We ran HSE06 on a neutral O vacancy (next to 1 Mg and 3 Zn) in MgZnO2 (space group P-421m) (32-atom cell) and found that its calculated largest E_g near the Fermi energy is 2.639 eV and its calculated ε(lowest unoccupied) − ε(highest occupied) is 2.639 eV. As measured, MgZnO2 (alloy, P63mc) has a band gap of 4.5 eV (film). When Te substituting for S (site 5 of 5) in HgZn5S5Se (space group P3m1) (1 in 20) is calculated with HSE06, the calculated largest E_g near the Fermi energy is 2.022 eV and the calculated ε(lowest unoccupied) − ε(highest occupied) is 2.022 eV. We ran TPSSh on SrCuSeF (space group P4/nmm, No. 129) and found that its calculated largest E_g near the Fermi energy is 2.127 eV and its calculated ε(lowest unoccupied) − ε(highest occupied) is 2.127 eV. Experimentally, SrCuSeF (P4/nmm) has an optical gap of 2.8 eV (at an unstated temperature, by optical transmission, on a film). When the point defect Ni_Mg in huanzalaite (magnesium tungsten oxide) (1 in 8) is calculated with PBE0, the calculated largest E_g near the Fermi energy is 5.444 eV, the calculated ε(lowest unoccupied) − ε(highest occupied) is 5.444 eV, the net spin magnetic moment per cell is 2 Bohr magnetons and the largest on-site spin moment is 1.762 Bohr magnetons. As measured, MgWO4 (P2/c) has an optical gap of 4.17 eV (at an unstated temperature, by ultraviolet–visible spectroscopy, on a sample made by solid-state reaction). When the point defect Ga_Hg in Mg2CdHgSe4 (space group P1, No. 1) (1 in 4) is calculated with HSE06, the calculated largest E_g near the Fermi energy is 1.827 eV and the calculated ε(lowest unoccupied) − ε(highest occupied) is 0.000 eV. We ran N12 on the point defect Be_Sn in LN-type zinc metastannate (1 in 8) and found that its calculated largest E_g near the Fermi energy is 1.753 eV and its calculated ε(lowest unoccupied) − ε(highest occupied) is 0.096 eV. In the lab, undoped ZnSnO3 (R3c) shows a band gap of 3.4 eV. We ran PBEsol on RbCdIrCl6 (space group P312, No. 149) and found that its calculated largest E_g near the Fermi energy is 2.237 eV and its calculated ε(lowest unoccupied) − ε(highest occupied) is 2.237 eV. We ran RS-DDH on Cr2CoGaO6 (space group R3, No. 146) (remark: doubtful) and found that its calculated largest E_g near the Fermi energy is 1.579 eV and its calculated ε(lowest unoccupied) − ε(highest occupied) is 1.579 eV.